F4H3Na [R32, #155] was studied in r2SCAN, where its energy of formation equals -2.01 eV per atom. Li2O3Po [P-1, #2] (nonmagnetic calculation) was studied in r2SCAN, where its energy of formation equals -1.56 eV per atom. zircon-type lutetium orthophosphate was studied in r2SCAN+D4, where its energy of formation equals -3.31 eV per atom. Measurements on LuPO4 (I41/amd) find a formation enthalpy of -1956 kJ/mol (powder, 298.15 K, oxide-melt solution calorimetry). C3TiW2 [R3m, #160] was studied in r2SCAN, where its energy of formation equals -0.43 eV per atom. Within r2SCAN+rVV10, Cl3Fr [R-3m, #166] is found to have an energy of formation of -1.30 eV per atom. Within r2SCAN+rVV10, CsBiF6 [R-3] is found to have an energy of formation of -2.45 eV per atom. ScO(OH) [Pmn21] was studied in r2SCAN, where its energy of formation equals -2.81 eV per atom. In experiments on ScO(OH) (orthorhombic), the formation enthalpy is -1093.3 kJ/mol (298 K). Within r2SCAN+D4, ordered GaSe0.75S0.25 [P3m1, #156] is found to have an energy of formation of -0.69 eV per atom. YNbGeH [I4/mmm] was studied in PBEsol, where its energy of formation equals -0.74 eV per atom. thallium(I) dihydrogen phosphite [P1, #1] was studied in r2SCAN+rVV10, where its energy of formation equals -1.43 eV per atom. BiNiNbO5 [Pm] was studied in r2SCAN+rVV10, where its energy of formation equals -1.88 eV per atom. Within r2SCAN+rVV10, K2TiOS2 [C2/c] is found to have an energy of formation of -1.99 eV per atom. indium triphosphide [R-3m, #166] was studied in r2SCAN, where its energy of formation equals -0.14 eV per atom. B2CZr2 [R-3m, #166] was studied in PBE, where its energy of formation equals -0.93 eV per atom. CuInSiTe4 [I-4] was studied in r2SCAN+rVV10, where its energy of formation equals -0.22 eV per atom. Within r2SCAN, Ru2Si2Y [I4/mmm, #139] is found to have an energy of formation of -0.97 eV per atom.